Simulation summary

compound & space group & system & lab value & method & remark & result \\
\hline
Zr6FeCu5 & Immm & - & - & PET-OMat-S (machine-learned potential) & - & enthalpy of formation -0.14 eV atom⁻¹ \\
CuSnBi & R-3m & at 6 GPa & - & HLE17 & doubtful & density of states within about 0.2 eV of the Fermi energy 0.363 states/eV per atom \\
FeCo4Pt & P6/mmm & - & - & PET-OMat-S (machine-learned potential) & - & isotropic shear modulus μ (Hill approximation) 73.36 GPa; Young's modulus (Voigt–Reuss–Hill average) 193.8 GPa; C11 321.5 GPa; C12 139.2 GPa; C13 90.73 GPa; C33 339.2 GPa \\
HfSSe & C2/m & at 6 GPa & - & B1WC & - & theoretical direct gap Eg,dir 1.008 eV \\
Sc2TiIn & P4/mmm & - & - & DFT (LDA) & - & enthalpy of formation -0.22 eV atom⁻¹ \\
TiCuSi & P6_3/mmc & - & - & DFT (PBEsol) & - & density of states within about 0.2 eV of the Fermi energy 0.416 states/eV per atom; isotropic shear modulus μ (Hill approximation) 95.25 GPa; Young's modulus (Voigt–Reuss–Hill average) 238.7 GPa; C11 319.6 GPa; C12 114.2 GPa; C13 103.6 GPa \\
AgAlOSe & P4/nmm & - & - & rev-vdW-DF2 & - & density of states within about 0.2 eV of the Fermi energy 0.190 states/eV per atom \\
RuO2 & P42/mnm & +0.5% biaxial strain in the (110) plane & unstrained RuO2 (P42/mnm): band gap 0 eV (a metal, no gap) & WC & - & theoretical electronic band gap 0.00 eV \\
LuSiO & R-3m & shear strain of +3.38% between the [11-20] and [1-100] directions & - & LAK & - & electron effective mass m* 0.29 mₑ \\
Fe2TlS2 & I4/mmm & - & - & SCAN & - & theoretical electronic band gap 0.00 eV \\
Si2C3 & Imma & +0.8% biaxial strain parallel to (010) & - & r²SCAN+D3(BJ) & doubtful: the k-mesh, or the interpolation on it, may be too coarse & density of states within about 0.2 eV of the Fermi energy 0.201 states/eV per atom \\
AlB2N3 & P63/m & - & - & evGW0@r²SCAN & - & theoretical direct gap Eg,dir 4.725 eV \\
Al3In2N5 & Immm & - & - & DFT (PBEsol) & - & wavenumber of the lowest-lying optical phonon at the Brillouin zone centre (negative if imaginary) -120.5 cm⁻¹ \\
In3As2Sb & P-3m1 & - & - & PET-OMat-S (machine-learned potential) & without LO-TO splitting & highest phonon wavenumber at q = 0 (without LO–TO splitting) 122 cm⁻¹ \\
ScMn2Ge4 & I4/mmm & - & - & DFT (r2SCAN) & doubtful: two programs disagree under PBEsol & mass density 6.390 g/cm^3; mean nearest-neighbour distance 2.666 Å \\
CsFeI3 & P63/mmc & spins ferromagnetic & - & hybrid DFT (HSE06) & - & max. atomic spin moment ms 3.696 μB \\
Ti2W3Ni & C2 & - & - & AM05 & doubtful: it includes the strain energy of another functional's geometry & enthalpy of formation 0.17 eV atom⁻¹ \\
Ta3Ru3Ga2 & R3m & - & - & optB88-vdW & - & density of states within about 0.2 eV of the Fermi energy 0.666 states/eV per atom \\
SnTeSe & Pmn2_1 & - & - & DFT (PBEsol) & - & enthalpy of formation -0.15 eV atom⁻¹ \\
Cd3HgSSe3 & Pm & - & - & DFT (PBEsol) & - & absorption index k at 193 nm 2.088 \\
USi2 & P6/mmm & - & - & DFT (PBEsol) & doubtful: the cell's symmetry or starting geometry may have kept it from a lower structure & density of states within about 0.2 eV of the Fermi energy 1.179 states/eV per atom; average band velocity magnitude at EF 3.074 10⁵ m/s \\
RhPd3 & Pmmm & - & - & PBEsol+SOC & doubtful & magnetic moment per atom 0.19 μB/atom \\
EuTaSe4 & C2/c & - & - & DFT (PBEsol) & - & enthalpy of formation -1.01 eV atom⁻¹ \\
Rb3MnO4 & I-42m & using the K3MnO4 cell parameters & - & DD-RSH-CAM & - & max. atomic spin moment ms 2.499 μB \\
MgGeO3 & Pnma & using the MgSiO3 cell parameters & unstrained MgGeO3 (perovskite, Pnma): bulk modulus 229 GPa & rigid-ion Morse (force field) & - & incompressibility 315 GPa \\
Ca3SeO6 & R-3 & - & - & HSE06+BSE & - & binding energy of the lowest zero-momentum exciton 1.656 eV; real part of the complex refractive index at 589 nm with excitonic effects 1.934 \\
HfTaC2 & R-3m & - & Ta0.5Hf0.5C (alloy, rock salt, Fm-3m): density 13.6 g/cm³ (X-ray diffraction) & DFT (r2SCAN) & - & unit-cell edge length a 3.208 Å; c-axis lattice parameter 15.77 Å; mass density 13.59 g/cm^3; mean nearest-neighbour distance 2.258 Å; minimum distance from Hf to its nearest neighbors 2.299 Å; longest Hf–X distance (X = first-shell neighbor) 2.299 Å \\
Ba2WCuO6 & I4/mmm & - & - & DFT (LDA) & doubtful: it includes the strain energy of another functional's geometry & enthalpy of formation -2.78 eV atom⁻¹ \\
C14H8Fe2N6O4S4 & P-1 & at 8 GPa & - & SCAN & - & max. atomic spin moment ms 2.618 μB \\
Li2TeCl6 & P-31c & - & - & PET-OMat-S+D3(BJ) (machine-learned potential) & - & average volume per atom 23.0 A^3/atom \\
Mo2Ag3Co3 & Amm2 & -1.5% uniaxial strain parallel to [010] & - & DFT (PBEsol) & - & unit-cell edge length a 4.322 Å; lattice parameter b 5.264 Å; c-axis lattice parameter 9.805 Å; mass density 10.31 g/cm^3; mean nearest-neighbour distance 2.459 Å; minimum distance from Mo to its nearest neighbors 2.283 Å \\
C9H5N & P-1 & +0.75% biaxial strain parallel to (001) & - & r²SCANh & - & theoretical electronic band gap 3.67 eV \\